DFT results

We ran r²SCAN on rhombohedral Al₄PAs₂Sb (space group R3m, No. 160) (under uniaxial strain of +1% in the [0001] direction, other dimensions fixed) and found that its lowest optical-branch frequency at the BZ center (negative for an imaginary mode) is 54.43 1/cm.

We ran LDA on a two-dimensional structure of molybdenum diselenide and found that its lowest optical-branch frequency at the BZ center (negative for an imaginary mode) is 170.2 1/cm.

We ran LDA on trigonal In₃P₂As (space group P3m1, No. 156) (under biaxial strain of -0.75% in the (0001) plane) and found that its lowest optical-branch frequency at the BZ center (negative for an imaginary mode) is 41.80 1/cm.

When CuPt-ordered GaInSb₂ (under biaxial strain of -0.75% in the (0001) plane) is calculated with PET-OMat-S (machine-learned potential), the lowest optical-branch frequency at the BZ center (negative for an imaginary mode) is 31.40 1/cm.

We ran GGA-PBE on monoclinic Ag₂CuTeS₃Cl (space group Cm, No. 8) and found that its lowest optical-branch frequency at the BZ center (negative for an imaginary mode) is 32.93 1/cm.

When orthorhombic CoRuMoNb (space group Pmmm, No. 47) is calculated with GGA-PBEsol, the lowest optical-branch frequency at the BZ center (negative for an imaginary mode) is 104.7 1/cm.

We ran MACE-MPA-0+D3(BJ) (machine-learned potential) on orthorhombic AlB₃N₃P (space group Pmm2, No. 25) and found that its lowest optical-branch frequency at the BZ center (negative for an imaginary mode) is -232.8 1/cm.

When rhombohedral Ga₄B₃Sb₇ (space group R3m, No. 160) is calculated with PET-OMat-S (machine-learned potential), the lowest optical-branch frequency at the BZ center (negative for an imaginary mode) is 26.16 1/cm.

We ran SevenNet-0 (machine-learned potential) on monoclinic Be₇HgTe₈ (space group Pm, No. 6) and found that its lowest optical-branch frequency at the BZ center (negative for an imaginary mode) is 26.98 1/cm.

When orthorhombic PdSr₂O₃ (space group Immm, No. 71) (+1.5% (100) biaxial strain, out-of-plane dimension fixed) is calculated with GGA-PBE, the lowest optical-branch frequency at the BZ center (negative for an imaginary mode) is -126.0 1/cm.

We ran r²SCAN on Sc3AlN4 (space group P-43m) (-1.5% uniaxial strain along [110]) and found that its lowest optical-branch frequency at the BZ center (negative for an imaginary mode) is 223.4 1/cm.

We ran MACE-MPA-0 (machine-learned potential) on tetragonal Al₂Ru (space group I4/mmm, No. 139) (-0.5% [100] uniaxial strain) and found that its lowest optical-branch frequency at the BZ center (negative for an imaginary mode) is 229.4 1/cm.

When orthorhombic Ag₃LiPd₂H₄ (space group Amm2, No. 38) is calculated with PET-OMat-S (machine-learned potential), the lowest optical-branch frequency at the BZ center (negative for an imaginary mode) is 38.78 1/cm.

We ran GGA-PBEsol on trigonal AlGa₃As₄ (space group P3m1, No. 156) (+1.5% [0001] uniaxial strain) and found that its lowest optical-branch frequency at the BZ center (negative for an imaginary mode) is 47.81 1/cm.

We ran GGA-PBEsol on α-lithium gallate (+2.4% [11-20] uniaxial strain) and found that its lowest optical-branch frequency at the BZ center (negative for an imaginary mode) is 187.2 1/cm, its average ε_∞ is 3.764 and its long-wavelength index of refraction (isotropic average) is 1.940. Experiment gives unstrained LiGaO2 (Pna21) an electronic permittivity of 3.03 (along a, by spectroscopic ellipsometry) and a refractive index of 1.7477 (single crystal, at 500 nm, least principal value).

We ran CHGNet 0.3.0 (machine-learned potential) on rhombohedral TaLi₂SbO₆ (space group R-3, No. 148) and found that its lowest optical-branch frequency at the BZ center (negative for an imaginary mode) is -101.7 1/cm.

We ran GGA-PBE on orthorhombic TiHfS₄ (space group Cmmm, No. 65) and found that its lowest optical-branch frequency at the BZ center (negative for an imaginary mode) is -62.92 1/cm.

When hexagonal tungsten disulfide (space group P6₃/mmc, No. 194) (under uniaxial strain of +2% in the [11-20] direction, other dimensions fixed) is calculated with PET-OMAD-S+D3(BJ) (machine-learned potential), the lowest optical-branch frequency at the BZ center (negative for an imaginary mode) is 32.19 1/cm.

We ran MEAM (force field) on δ-titanium nitride (+1.5% (110) biaxial strain, out-of-plane dimension fixed) and found that its lowest optical-branch frequency at the BZ center (negative for an imaginary mode) is 502.8 1/cm.

When tetragonal AlTiBi₂O₆ (space group P4/mmm, No. 123) is calculated with MACE-MPA-0 (machine-learned potential), the lowest optical-branch frequency at the BZ center (negative for an imaginary mode) is -210.0 1/cm.

We ran r²SCAN on AlB2-type MgB2 (space group P6/mmm) and found that its lowest optical-branch frequency at the BZ center (negative for an imaginary mode) is 343.2 1/cm.

When trigonal GeSSe (space group P3m1, No. 156) (-2.4% (0001) biaxial strain, out-of-plane dimension fixed) is calculated with SevenNet-l3i5+D3(BJ) (machine-learned potential), the lowest optical-branch frequency at the BZ center (negative for an imaginary mode) is 140.8 1/cm.

When orthorhombic ScHO₂ (space group Cmc2₁, No. 36) (at 2 GPa) is calculated with rev-vdW-DF2, the lowest optical-branch frequency at the BZ center (negative for an imaginary mode) is 171.3 1/cm.

When monoclinic Ga₄TeSeS₂ (space group Pm, No. 6) is calculated with PET-OMat-S (machine-learned potential), the lowest optical-branch frequency at the BZ center (negative for an imaginary mode) is 47.88 1/cm.